Computed values

Q: What does GGA-PBEsol give for a neutral Ga-on-Al antisite (site 2 of 2) in Ga2Al3P5 in Imm2 (30-atom cell)?
A: The average outward displacement of the defect's nearest neighbors is -0.004 Å and the largest host-atom relaxation distance is 0.005 Å.

Q: What does PET-OMat-S+D3(BJ) (machine-learned potential) give for a sheet of MoSSe in P-3m1 (5 layers)?
A: The cleavage energy is 0.5 J/m2.

Q: What does PBE0@PBE give for an AlTlPAs(11-20) slab in P3m1 (8.2 Å slab)?
A: The calculated minimum vertical band gap is 2.409 eV.

Q: What does DFT-LDA give for a (100) slab of zirconium titanium oxide ZrTiO4 in I-4m2 (7.7 Å slab)?
A: The calculated minimum vertical band gap is 3.229 eV.
Measurements on bulk ZrTiO4 (alloy, Pbcn) find a band gap of 3.65 eV (diffuse reflectance at room temperature).

Q: What does PET-MAD-S 1.6 (machine-learned potential) give for the yttrium scandium aluminum nitride YSc2Al2N5 in Immm?
A: The heat of formation is -1.6 eV per atom.

Q: What does HSE give for the sodium lithium niobium oxide NaLiNb2O6 in R3?
A: The calculated band gap is 5.4 eV.

Q: What does HSE06@PBE give for the (100) surface of orthorhombic ZnGeN2 in Pna21 (10.9 Å film)?
A: The ionization energy is 6.5 eV.

Task: estimate the PET-MAD-S 1.6 (machine-learned potential) result for the tantalum niobium carbide TaNbC2 in P4/mmm.
Answer: cell volume per atom 11 Å³/atom